First-principles data

According to DFT (LDA), the (010) surface of WMo2 (space group Fmmm) (8.9 Å film) has a work function Φ of 5.0 eV. At the AM05 level, the (010) surface of NiCuAl (space group Cm) (5.5 Å film) shows a work function Φ of 4.1 eV. According to DFT-PBE, the (110) surface of FePt2Ni (space group P4/mmm) (7.7 Å film) has a work function Φ of 5.1 eV. At the DFT-PBEsol level, the (010) surface of HfZr2CN2 (space group Imm2) (4.6 Å film) shows a work function Φ of 2.5 eV. At the DFT-PBE level, the (100) surface of TaMoN (space group P4/nmm) (7.7 Å film) shows a work function Φ of 4.0 eV. According to DFT-PBE, a (10$\bar{1}$0)-oriented surface of NiAs-type STi (11.3 Å film) has a work function Φ of 4.0 eV. At the DFT-PBE level, a (010)-cut slab of Pt$_{3}$Sc$_{2}$Si$_{2}$ (about 9 Å thick) shows a work function Φ of 3.8 eV. At the DFT-PBE level, a (111)-oriented surface of fluorite-type AuGa$_{2}$ (14.1 Å film) shows a work function Φ of 4.3 eV. According to rev-vdW-DF2, a (010)-oriented surface of TaW (space group P2/m) (15.9 Å film) has a work function Φ of 4.9 eV. In experiments on CTa (Fm-3m), the work function is 4.38 eV. At the DFT-PBEsol level, a (110)-oriented surface of rock-salt CTa (space group Fm$\bar{3}$m) (7.9 Å film) shows a work function Φ of 4.1 eV. According to DFT-r2SCAN, a (110)-oriented surface of Ge$_{4}$TiV (space group F222) (8.5 Å film) has a work function Φ of 4.0 eV. Experiment gives InSb (zinc blende, F-43m) a work function of 4.77 eV. According to revPBE, a (100)-oriented surface of β-tin-type InSb (space group I$\bar{4}$m2) (9.0 Å film) has a work function Φ of 4.3 eV. At the WC level, a (010)-oriented surface of BCoFe (space group Ima2) (5.0 Å film) shows a work function Φ of 3.5 eV. According to DFT-PBE, a (100)-oriented surface of CoFe$_{2}$Ni (space group I4/mmm) (5.5 Å film) has a work function Φ of 4.6 eV. At the WC level, a (110)-oriented surface of GeMoSi (space group I4mm) (6.9 Å film) shows a work function Φ of 4.3 eV. At the DFT-PBEsol level, a (11$\bar{2}$0)-oriented surface of layered LiO$_{2}$Ti (5.8 Å film) shows a work function Φ of 2.9 eV.